First-principles data

Compound	Space group	System	Theory	Remark	Result	observed
C5H5Cl3Ti	P2_1/m, monoclinic	pressure: 1.5 GPa	HSE06+D3(BJ)	-	mean atomic volume 12.7 A^3/atom	C5H5Cl3Ti (P21/m) at ambient pressure: volume = 14.71 Å³/atom (296 K, diffraction)
BiInAu2	P4/mmm, tetragonal	-	PET-MAD-S 1.6 (machine-learned potential)	-	softest optical mode frequency at q = 0 (negative if unstable) 28.93 cm^-1	-
NiPd	Cmcm, orthorhombic	NM calculation	GGA-PBEsol	-	electronic density of states near the Fermi level (within about 0.4 eV) 2.253 states/eV per atom; total energy minus that of the run with ferromagnetic starting moments 82.14 meV per Ni atom	-
Ba4Pd2Au	R-3m	-	r²SCAN	-	mean atomic volume 33.8 A^3/atom	-
CaRbSbBr6	P-31c, trigonal	-	AM05	-	computed bandgap 3.20 eV	-
FePd4Mg5	P4/mmm, tetragonal	-	DFT-LDA	doubtful	electronic density of states near the Fermi level (within about 0.2 eV) 0.448 states/eV per atom	-
NbTi2KO6	C2/m, monoclinic	-	MS-PBEl	doubtful: it includes the strain energy of another functional's geometry	enthalpy of formation -2.56 eV/atom	-
XeC2O4F2	C2/m, monoclinic	pressure: 1 GPa	v2-sregTM	-	computed lowest direct bandgap 3.336 eV	-
AlIn2P3	C2/m, monoclinic	-	PET-OMAD-S (machine-learned potential)	-	mean atomic volume 19.2 A^3/atom	-
Cd6Se5S	P-62m	-	MACE-MPA-0 (machine-learned potential)	-	enthalpy of formation -0.46 eV/atom	-
MnNaRb2H6	P-3m1, trigonal	-	AM05	-	maximum local spin moment 2.082 Bohr magnetons	-
InGaFe6	P4/mmm, tetragonal	-	r²SCAN	-	volumetric mass density 8.317 g/cm³; ⟨d_NN⟩ 2.584 angstrom; a 3.763 angstrom; unit cell dimension c 7.327 angstrom; mean In-site bond distance (CN = 12) 2.684 angstrom	-
Ir8Fe3	C2/m, monoclinic	-	HSE	-	computed bandgap 0.00 eV	-
Pb2AgAu2Ni3	Amm2, orthorhombic	-	r²SCAN	-	volumetric mass density 12.34 g/cm³; ⟨d_NN⟩ 2.558 angstrom; a 4.020 angstrom; unit-cell parameter b 6.819 angstrom; unit cell dimension c 10.72 angstrom; mean Pb-site bond distance (CN = 12) 3.130 angstrom	-
Zn3Li4	I4/mmm, tetragonal	using the Ag4Zn3 cell parameters	r²SCAN	-	⟨d_NN⟩ 2.669 angstrom; mean Li-site bond distance (CN = 13) 2.919 angstrom	-
CuNi	Pmma	on the lattice of CuPt	SevenNet-l3i5 (machine-learned potential)	-	bulk modulus 55 GPa	-